## Ba2Fe4P3Br3 (Amm2), +1.5% uniaxial strain along [100]
DFT (PBEsol) results
longest distance from P to its first shell of neighbours: 2.302 Å
mean transverse strain: -0.576 %

## TiMo2PtS8 (P3m1), +2% biaxial strain in the (0001) plane
PBE+D3(BJ) results
strain normal to the (0001) plane: -1.016 %

## SnWO5 (Pm), -0.8% biaxial strain in the (001) plane
DFT (PBEsol) results
energy relative to the unstrained cell: 1.518 meV/atom
mean in-plane stress, positive in tension: -2.288 GPa

## Y3Sc2GaN6 (Cm)
SevenNet-0 (machine-learned potential) results
volume: 13.1 Å³ per atom

## L11 PtAg (R-3m)
DFT (PBEsol) results
volume: 15.6 Å³ per atom

## Na2SrSnO4 (P-6m2), +0.8% uniaxial strain along [0001]
GW (G0W0@PBE) results
calculated band gap: 1.89 eV

## Mg3Zn4S3Se4 (Imm2), -1.5% biaxial strain in the (001) plane
vdW-DF-cx results
hole mass (harmonic mean over directions): 0.440 m_e
energy relative to the unstrained cell: 2.142 meV/atom
mean in-plane stress, positive in tension: -0.957 GPa

## RuPdSi2 (P21)
optB86b-vdW results
remark: doubtful: it includes the strain energy of another functional's geometry
energy of formation: -0.53 eV per atom

## CaNiC2O6 (R-3)
PBE+U results
volume: 10.9 Å³ per atom

## SrCaZr2O6 (P4/mmm)
DFT (PBE) results
lowest optical phonon at the zone centre (negative if imaginary): -149.8 cm⁻¹

## B2 CuZr, -3% biaxial strain in the (111) plane
EAM (force field) results
volume: 16.1 Å³ per atom

## plumbous chloride, isolated sheet, +1.5% biaxial strain in its plane
DFT (PBEsol) results
lowest optical phonon at the zone centre (negative if imaginary): 78.89 cm⁻¹

## Li3Fe3PdO8 (R-3m), -1.6% biaxial strain in the (0001) plane
MACE-MPA-0 (machine-learned potential) results
energy relative to the unstrained cell: 4.999 meV/atom
mean in-plane stress, positive in tension: -4.766 GPa

## Bi2TiAlO6 (Amm2), -1% uniaxial strain along [010]
SevenNet-0 (machine-learned potential) results
volume: 12.3 Å³ per atom

## VCoSi (F-43m)
DFT (PBE) results
volume: 13.3 Å³ per atom
experiment: VCoSi (Pnma): volume = 12.23 Å³/atom (293 K, diffraction)

## A15 Ta3Au (Pm-3n)
DFT-LDA results
density of states within about 0.2 eV of the Fermi level: 1.387 states/eV per atom

## Th2CeO6 (Immm), -1.6% uniaxial strain along [001]
r2SCAN+D4 results
remark: doubtful
mean electron mass: 9.10 electron masses

## ZnB4Ge (Pmmm)
DFT (PBEsol) results
density: 5.288 g/cm³
mean distance to the nearest neighbour: 1.996 Å
lattice constant a: 3.050 Å
lattice constant b: 3.537 Å
lattice constant c: 5.277 Å
mean distance from the Ge site to its 12 nearest neighbours: 2.500 Å

## HfTi2V3N6 (C2/m), -2% uniaxial strain along [001]
GFN1-xTB (tight binding) results
remark: doubtful: it relaxed to a cell whose proportions differ from the given one's by over 8%
volume: 8.4 Å³ per atom

## Ba2YGaTe5 (Cmc21), -1.2% uniaxial strain along [001]
HSE06@PBE results
calculated band gap: 0.90 eV
experiment: unstrained Ba2YGaTe5 (Cmc21): band gap = 1.08 eV (powder, diffuse reflectance)

## Pb2LaVO6 (Pmm2)
MACE-MPA-0 (machine-learned potential) results
remark: without LO-TO splitting
top optical phonon: 901 cm⁻¹

## InB7N8 (Amm2)
GLLB-SC results
calculated band gap: 2.43 eV

## Cr4AlSnC2 (P-6m2), -1.2% biaxial strain in the (0001) plane
DFT (PBEsol) results
lattice constant a: 2.886 Å
lattice constant c: 12.68 Å
density: 6.857 g/cm³
mean distance to the nearest neighbour: 2.145 Å
shortest distance from C to its first shell of neighbours: 1.951 Å
longest distance from C to its first shell of neighbours: 1.959 Å

## ditantalum pentoxide (I4/mmm)
DFT (r2SCAN) results
density: 5.548 g/cm³
mean distance to the nearest neighbour: 1.910 Å
lattice constant a: 5.260 Å
lattice constant c: 9.561 Å
shortest distance from Ta to another atom: 1.888 Å
experiment: Ta2O5 (α, tetragonal): density = 8.37 g/cm³

## rock-salt mercury(II) telluride (Fm-3m), started as R-3m
DFT (PBE) results
density of states within about 0.2 eV of the Fermi level: 0.609 states/eV per atom
mean Fermi velocity: 7.538 10⁵ m/s
shear modulus (Hill average): 16.36 GPa
Young's modulus (Hill average): 43.95 GPa
Poisson's ratio (Hill average): 0.343
longitudinal speed of sound in a polycrystal: 2.716 km/s
experiment: HgTe (F-43m): shear modulus = 14.7 GPa, Young's modulus = 39.4 GPa (290 K, Hill average from single-crystal stiffnesses), Poisson's ratio = 0.344 (isotropic average of measured elastic constants), longitudinal speed of sound = 2.76 km/s (298 K)

## 4H-carborundum, -1.2% biaxial strain in the (0001) plane
EDIP (force field) results
remark: without LO-TO splitting
top optical phonon: 1110 cm⁻¹
experiment: unstrained SiC (3-layer polytype, F-43m): highest zone-centre phonon = 795 cm⁻¹ (Raman)

## K2TaNbO6 (P4/mmm)
DFT (PBE) results
remark: without LO-TO splitting
top optical phonon: 834 cm⁻¹

## InGaO3 (R-3c)
SevenNet-0 (machine-learned potential) results
energy of formation: -1.61 eV per atom

## ordered Al0.75Ga0.25H3 (R-3m)
DFT (PBEsol) results
bulk modulus: 33 GPa

## AlSc2InN4 (I4/mmm)
DFT (PBEsol) results
remark: doubtful
lowest optical phonon at the zone centre (negative if imaginary): -63.67 cm⁻¹
mean electronic relative permittivity: 9.492

## NbWReS6, isolated sheet, -0.5% uniaxial strain in its plane, at right angles to a shortest lattice vector
DFT-LDA results
ionization potential: 5.98 eV

## InVN2Cl2 (Cm), -3% biaxial strain in the (100) plane
PBE+D3(BJ) results
lattice constant a: 17.41 Å
lattice constant b: 3.228 Å
lattice constant c: 3.850 Å
density: 4.064 g/cm³
mean distance to the nearest neighbour: 2.053 Å
shortest distance from N to its first shell of neighbours: 1.642 Å